formula & symmetry & method & result & experiment \\
\hline
PtAu & R-3m & WC & mean density of states in a window of roughly ±0.2 eV centred on E_F 0.612 states/eV per atom; average electron speed at the Fermi level 6.168 10⁵ m/s & - \\
alpha-titanium & - & PBE & mean density of states in a window of roughly ±0.2 eV centred on E_F 1.084 states/eV per atom; modulus of rigidity (Hill average) 45.56 GPa; Young's modulus E in the Hill approximation 120.4 GPa; c11 172.8 GPa; c12 85.26 GPa; c13 76.12 GPa & shear modulus = 45 GPa, Young's modulus = 105 GPa (α, commercially pure), C11 = 160 GPa (experimental value quoted from Landolt-Börnstein), C12 = 92 GPa (hcp, single crystal, 298 K), C13 = 66 GPa (single crystal) \\